Simulation summary

TM gives vanadium on a lattice site in copper (3.7% V doping) (remark: doubtful: the cell isn't fully relaxed) a DOS within ~0.4 eV of E_F of 0.403 states/eV per atom, a spin polarisation in the vicinity of the Fermi level of 16.32 %, a total magnetic moment per cell of 2.336 μB and a largest single-site spin moment (m_max) of 1.755 μB.

HISS gives monoclinic pentavanadium octasulfide in C2/m, No. 12 a largest single-site spin moment (m_max) of 1.946 μB. Experimentally, V5S8 (C2/m) has an ordered moment of 1.5 μB (for V, neutron diffraction).

SevenNet-0 (machine-learned potential) predicts that a neutral Ba vacancy (site 1 of 2) in Ba4TaRu3O12 in R-3m (40-atom cell, from the pure elements) has a defect formation enthalpy ΔH_f of 5.5 eV.

PBEsol gives tetragonal NiTiHfSi2 in I-4m2, No. 119 a calculated occupied-unoccupied gap of 0.000 eV.

rev-vdW-DF2 predicts that a neutral Ge-on-Si antisite defect (GeSi) in tetragonal Rh4La2Ge3Si in P-4m2, No. 115 (vs. pure elements, 40 atoms/cell) (remark: doubtful: it includes the strain energy of another functional's geometry) has a defect formation enthalpy ΔH_f of 0.3 eV.

r2SCAN predicts that Pb substituting for Sc (PbSc) (site 3 of 3) in monoclinic Al3InSc3N7 in Cm, No. 8 (substitution level 1/9) (remark: doubtful: the cells may differ in a second way, such as a distortion that only some of them made, so their differences needn't come from the stated change) has an energy of substitution of 8.0 eV.

vdW-DF2 predicts that a (100)-oriented surface of monoclinic Co2Ir3Ru2 in C2/m, No. 12 (film 13.0 angstroms in thickness) (remark: doubtful: it includes the strain energy of another functional's geometry) has a surface energy σ of 2.1 J m⁻².

PBEsol predicts that Zn substituting for Al (ZnAl) in cubic Al12W in Im-3, No. 204 (substitution level 1/24) has a DOS within ~0.4 eV of E_F of 0.386 states/eV per atom.

rVV10 gives a (110)-oriented surface of cubic W3Fe in Fm-3m, No. 225 (film 4.4 angstroms in thickness) a DOS within ~0.2 eV of E_F of 1.219 states/eV per atom, a spin polarisation in the vicinity of the Fermi level of 20.87 % and a largest single-site spin moment (m_max) of 1.407 μB.

PBEsol gives trigonal Ag2SrSeTe in P3m1, No. 156 an E_form of -0.8 eV atom⁻¹.

MACE-MPA-0 (machine-learned potential) predicts that the neutral C vacancy (Vac_C) (site 1 of 4) in triclinic VTa7C8 in P-1, No. 2 (vs. pure elements, 32 atoms/cell) has a defect formation enthalpy ΔH_f of 0.3 eV.

LDA gives Fe substituting for Ta (FeTa) (next to 5 Se and 1 Te) in monoclinic W2Ta2Se7Te in Pm, No. 6 (substitution level 1/4) (remark: doubtful) a total magnetic moment per cell of 0.654 μB.